Calculated properties

With HSE06, we obtain for ramsdellite TiO2 [Pnma] (at 5 GPa) an average volume per atom of 10.8 Å³ per atom. When TiO2 (Pnma) at ambient pressure is measured, the volume is 11.43 Å³/atom (diffraction).
Calculations on NiAs-type baria (uniaxial strain ∥ [1-100]: +1.2%) with PET-OMat-S (machine-learned potential) yield an average volume per atom of 21.5 Å³ per atom.
With HSE06@PBE, we obtain for antifluorite dilithium oxide (ε = +4.5% along [111], all other strain components zero) a theoretical minimum direct band gap of 6.683 eV.
With r2SCAN+rVV10+SOC, we obtain for ordered Cs0.5Rb0.5Cu2VS4 [#6] an average volume per atom of 22.8 Å³ per atom.
With SCAN, we obtain for IrKS2 [#160] an average volume per atom of 19.9 Å³ per atom.
With r2SCAN+D4, we obtain for ordered CdIn1.5Ga0.5O4 [#166] an enthalpy of formation of -1.77 eV atom⁻¹.
Calculations on GeSi11 [#25] with PET-OMAD-S (machine-learned potential) yield a G_VRH of 49.52 GPa, a modulus of elasticity (Hill average) of 124.6 GPa, a Voigt-Reuss-Hill Poisson ratio ν_VRH of 0.258, a Vickers hardness predicted by an empirical model of 7.478 GPa, a polycrystalline longitudinal elastic wave velocity vl of 7.630 km s⁻¹ and a S-wave velocity of the polycrystalline material of 4.356 km s⁻¹.
Calculations on CN5Ta6 [#155] with r2SCAN+rVV10 yield an enthalpy of formation of -1.25 eV atom⁻¹.
With rev-vdW-DF2, we obtain for MoRuW [#129] (using the NbMoRu cell parameters) a DOS within ~0.2 eV of EF of 0.741 states/eV per atom.
Calculations on TiRhCuGa [F-43m] (-1.2% biaxial strain in the (111) plane) with r²SCAN yield a lowest zone-centre optic mode frequency (negative when imaginary) of 111.7 1/cm.
Calculations on CuHg2ScSe4 [#82] (using the CuHg2AlSe4 cell parameters) with TASK yield a theoretical Eg of 1.48 eV.
Calculations on ordered CdS0.25Te0.75 [#160] with HSE06 yield a theoretical minimum direct band gap of 1.062 eV.
Calculations on AgCaNiSi2 [#119] with MS-B86bl yield an enthalpy of formation of -0.33 eV atom⁻¹.
Calculations on LaTi2AlC [P4/mmm] with r²SCAN yield a unit-cell edge length a of 4.341 Å, a length of lattice vector c of 5.042 Å, a volumetric mass density of 4.783 g cm⁻³ and an avg. NN distance rNN of 2.420 Å.
With WC, we obtain for AlSnTa [#74] a bulk modulus K of 98 GPa.
With LDA, we obtain for rock-salt InN [Fm-3m] (-2.4% biaxial strain in the (110) plane, other dimensions held) an energy relative to the unstrained structure of 22.98 meV atom⁻¹ and an average in-plane stress (tensile positive) of -12.76 GPa.
Calculations on Al3As5In3Sb [#8] with HSE06 yield an enthalpy of formation of -0.24 eV atom⁻¹.
Calculations on AtClH8N2 [#216] (under 3 GPa) with HSE06+BSE yield a refractive index n at 589 nm with electron-hole interaction of 2.005.
Calculations on Al4Ir5Mo2Ru [#139] (uniaxial strain ∥ [100]: +1.6%) with r²SCAN yield a length of lattice vector c of 19.75 Å, a volumetric mass density of 13.56 g cm⁻³, an avg. NN distance rNN of 2.583 Å, a distance from aluminum to the closest atom in its first coordination shell of 2.532 Å, a d_max from Al to its first coordination shell of 3.018 Å and an average lateral strain of -0.424 %.
With vdW-DF-cx, we obtain for AgBa2ReO6 [Fm-3m] an enthalpy of formation of -2.27 eV atom⁻¹.
With GGA-PBEsol, we obtain for CSi3W4 [#42] a bulk modulus K of 247 GPa.
With GGA-PBEsol, we obtain for NNaSr [#63] (remark: without LO-TO splitting) a highest optical phonon frequency at Γ of 320 1/cm.
Calculations on B2GaP3 [#44] with HSE06@PBE yield a theoretical minimum direct band gap of 1.506 eV.
With LDA, we obtain for HfPt2S5Se [P3m1] a DOS within ~0.2 eV of EF of 0.117 states/eV per atom.
Calculations on MgMn2Hg2Te5 [Imm2] with HSE06 (remark: not the ground state) yield an average volume per atom of 34.0 Å³ per atom.
Calculations on ordered RuNiGe0.5Si0.5 [#99] with HSE06 yield a theoretical Eg of 0.00 eV.
Calculations on zinc blende mercury(II) telluride with r²SCAN (remark: without LO-TO splitting) yield a highest optical phonon frequency at Γ of 101 1/cm. In experiments on HgTe (zinc blende, F-43m), the highest zone-centre phonon is 116 cm⁻¹ (film, 1.5 K, resonant Raman scattering).
With r²SCAN, we obtain for aluminum orthoarsenate [#13] an average electron effective mass of 0.38 m0.
With OFR2, we obtain for ordered Cd0.5Zn0.5Te [#26] (under +1.5% shear between [100] and [001]) an energy relative to the unstrained structure of 0.307 meV atom⁻¹ and a shear stress of 0.214 GPa.
With GGA-PBEsol, we obtain for RbKTl2In4Te4 [C2/m] (on the lattice of RbKTl2Au4Te4) an avg. NN distance rNN of 2.996 Å and a mean distance between the indium site and the 3 closest atoms of 3.019 Å.
With r²SCAN, we obtain for Cu3Nb [#194] a DOS within ~0.2 eV of EF of 0.893 states/eV per atom.
With GGA-PBEsol, we obtain for Co4FeRu3 [Im-3m] an enthalpy of formation of 0.31 eV atom⁻¹.